Calculated properties

When S2 Sn1 (Pnnm, No. 58) is calculated with optB88-vdW (remark: without LO-TO splitting), the top zone-centre optical mode is 433 cm⁻¹. Experiment gives S2 Sn1 (P-3m1) a highest zone-centre phonon of 339 cm⁻¹ (single crystal, room-temperature far-infrared reflectivity).
When ordered ZnS₀.₄Se₀.₄Te₀.₂ (I-4m2, No. 119) is calculated with PET-OMat-S (machine-learned potential) (remark: without LO-TO splitting), the top zone-centre optical mode is 289 cm⁻¹.
When C1 N1 Ta1 Zr1 (Pmm2, No. 25) is calculated with HSE06 (remark: without LO-TO splitting), the top zone-centre optical mode is 766 cm⁻¹.
When Ba3 N2 O1 Zn1 (P4/mmm, No. 123) is calculated with PBEsol (remark: without LO-TO splitting), the top zone-centre optical mode is 641 cm⁻¹.